Calculated properties

Compound  Symmetry  observed  Functional  Result
Zn2SeS  P-4m2  -  G0W0 from r2SCAN  onset energy of fast electron-initiated impact ionization (G0W0) 8.32 eV; theoretical G₀W₀ bandgap Eg entering the impact ionisation rates 3.14 eV; G0W0 onset energy for rapid impact ionization by hot holes 12.7 eV; one-shot GW lifetime of electrons 15 eV above the bottom of the conduction band 0.70 fs
InAl2N3  Cmc21  -  G0W0 from r2SCAN  onset energy of fast electron-initiated impact ionization (G0W0) 10.19 eV; theoretical G₀W₀ bandgap Eg entering the impact ionisation rates 3.96 eV; G0W0 onset energy for rapid impact ionization by hot holes 11.7 eV; one-shot GW lifetime of electrons 15 eV above the bottom of the conduction band 1.43 fs
SrSi7P10  P1  -  G0W0 from r2SCAN  onset energy of fast electron-initiated impact ionization (G0W0) 5.1 eV; theoretical G₀W₀ bandgap Eg entering the impact ionisation rates 1.50 eV; G0W0 onset energy for rapid impact ionization by hot holes 4.4 eV; one-shot GW lifetime of electrons 15 eV above the bottom of the conduction band 0.47 fs
magnesium hexafluorotitanate (MgTiF6)  R-3  -  G0W0 from r2SCAN  onset energy of fast electron-initiated impact ionization (G0W0) 12.8 eV; theoretical G₀W₀ bandgap Eg entering the impact ionisation rates 9.40 eV; one-shot GW lifetime of electrons 15 eV above the bottom of the conduction band 6.97 fs
ordered In0.75Al0.25As  P-43m  -  G0W0 from r2SCAN  onset energy of fast electron-initiated impact ionization (G0W0) 5.75 eV; theoretical G₀W₀ bandgap Eg entering the impact ionisation rates 1.10 eV; G0W0 onset energy for rapid impact ionization by hot holes 4.3 eV; one-shot GW lifetime of electrons 15 eV above the bottom of the conduction band 0.50 fs
Cs2BeO2  P21/c  -  G0W0 from r2SCAN  onset energy of fast electron-initiated impact ionization (G0W0) 8.6 eV; theoretical G₀W₀ bandgap Eg entering the impact ionisation rates 5.04 eV; one-shot GW lifetime of electrons 15 eV above the bottom of the conduction band 2.47 fs
hafnium dichloride (HfCl2)  R3m  -  G0W0 from r2SCAN  onset energy of fast electron-initiated impact ionization (G0W0) 3.2 eV; theoretical G₀W₀ bandgap Eg entering the impact ionisation rates 1.55 eV; G0W0 onset energy for rapid impact ionization by hot holes 6.7 eV; one-shot GW lifetime of electrons 15 eV above the bottom of the conduction band 0.55 fs
ordered In0.5Al0.5Sb  P-4m2  -  G0W0 from r2SCAN  onset energy of fast electron-initiated impact ionization (G0W0) 4.58 eV; theoretical G₀W₀ bandgap Eg entering the impact ionisation rates 1.32 eV; G0W0 onset energy for rapid impact ionization by hot holes 4.5 eV; one-shot GW lifetime of electrons 15 eV above the bottom of the conduction band 0.44 fs
zinc-blende CdTe  F-43m  band gap 1.4 eV (p-type electrode)  G0W0 from r2SCAN  onset energy of fast electron-initiated impact ionization (G0W0) 6.49 eV; theoretical G₀W₀ bandgap Eg entering the impact ionisation rates 1.73 eV; G0W0 onset energy for rapid impact ionization by hot holes 7.7 eV; one-shot GW lifetime of electrons 15 eV above the bottom of the conduction band 0.57 fs
In3AsP2  Cc  -  G0W0 from r2SCAN  onset energy of fast electron-initiated impact ionization (G0W0) 5.72 eV; theoretical G₀W₀ bandgap Eg entering the impact ionisation rates 0.99 eV; G0W0 onset energy for rapid impact ionization by hot holes 4.3 eV; one-shot GW lifetime of electrons 15 eV above the bottom of the conduction band 0.49 fs
K2Sn2S3  I213  -  G0W0 from r2SCAN  onset energy of fast electron-initiated impact ionization (G0W0) 5.04 eV; theoretical G₀W₀ bandgap Eg entering the impact ionisation rates 2.04 eV; G0W0 onset energy for rapid impact ionization by hot holes 4.8 eV; one-shot GW lifetime of electrons 15 eV above the bottom of the conduction band 0.51 fs
scheelite-type strontium molybdate  I41/a  -  G0W0 from r2SCAN  onset energy of fast electron-initiated impact ionization (G0W0) 9.89 eV; theoretical G₀W₀ bandgap Eg entering the impact ionisation rates 6.18 eV; G0W0 onset energy for rapid impact ionization by hot holes 13.8 eV; one-shot GW lifetime of electrons 15 eV above the bottom of the conduction band 1.36 fs
KAsTe2  C2  -  G0W0 from r2SCAN  onset energy of fast electron-initiated impact ionization (G0W0) 4.48 eV; G0W0 onset energy for rapid impact ionization by hot holes 2.7 eV; one-shot GW lifetime of electrons 15 eV above the bottom of the conduction band 0.47 fs; theoretical G₀W₀ bandgap Eg entering the impact ionisation rates 1.45 eV
AuAsS  Pca21  -  G0W0 from r2SCAN  onset energy of fast electron-initiated impact ionization (G0W0) 3.55 eV; theoretical G₀W₀ bandgap Eg entering the impact ionisation rates 0.90 eV; one-shot GW lifetime of electrons 15 eV above the bottom of the conduction band 0.53 fs
Rb3Se2S  P-62m  -  G0W0 from r2SCAN  onset energy of fast electron-initiated impact ionization (G0W0) 9.22 eV; theoretical G₀W₀ bandgap Eg entering the impact ionisation rates 3.25 eV; G0W0 onset energy for rapid impact ionization by hot holes 9.9 eV; one-shot GW lifetime of electrons 15 eV above the bottom of the conduction band 1.08 fs
Sr7W4O19  C2/m  -  G0W0 from r2SCAN  onset energy of fast electron-initiated impact ionization (G0W0) 9.67 eV; theoretical G₀W₀ bandgap Eg entering the impact ionisation rates 4.78 eV; G0W0 onset energy for rapid impact ionization by hot holes 14.6 eV; one-shot GW lifetime of electrons 15 eV above the bottom of the conduction band 1.36 fs
MoTe2  R3m  MoTe2 (2H (alpha), P63/mmc): band gap 0.96 eV (77 K, scanning tunneling spectroscopy)  G0W0 from r2SCAN  onset energy of fast electron-initiated impact ionization (G0W0) 3.04 eV; theoretical G₀W₀ bandgap Eg entering the impact ionisation rates 0.84 eV; G0W0 onset energy for rapid impact ionization by hot holes 3.0 eV; one-shot GW lifetime of electrons 15 eV above the bottom of the conduction band 0.54 fs
ordered KSb0.5As0.5  P21/c  -  G0W0 from r2SCAN  onset energy of fast electron-initiated impact ionization (G0W0) 3.93 eV; G0W0 onset energy for rapid impact ionization by hot holes 2.9 eV; one-shot GW lifetime of electrons 15 eV above the bottom of the conduction band 0.42 fs; theoretical G₀W₀ bandgap Eg entering the impact ionisation rates 1.56 eV
AsSeS  C2/m  -  G0W0 from r2SCAN  onset energy of fast electron-initiated impact ionization (G0W0) 4.12 eV; theoretical G₀W₀ bandgap Eg entering the impact ionisation rates 0.71 eV; G0W0 onset energy for rapid impact ionization by hot holes 3.3 eV; one-shot GW lifetime of electrons 15 eV above the bottom of the conduction band 0.51 fs
HfSn2O4  P42/mbc  -  G0W0 from r2SCAN  onset energy of fast electron-initiated impact ionization (G0W0) 7.51 eV; G0W0 onset energy for rapid impact ionization by hot holes 6.4 eV; one-shot GW lifetime of electrons 15 eV above the bottom of the conduction band 0.79 fs; theoretical G₀W₀ bandgap Eg entering the impact ionisation rates 3.27 eV
Ga2SiTe  I-42d  -  G0W0 from r2SCAN  onset energy of fast electron-initiated impact ionization (G0W0) 4.48 eV; theoretical G₀W₀ bandgap Eg entering the impact ionisation rates 1.59 eV; G0W0 onset energy for rapid impact ionization by hot holes 4.2 eV; one-shot GW lifetime of electrons 15 eV above the bottom of the conduction band 0.45 fs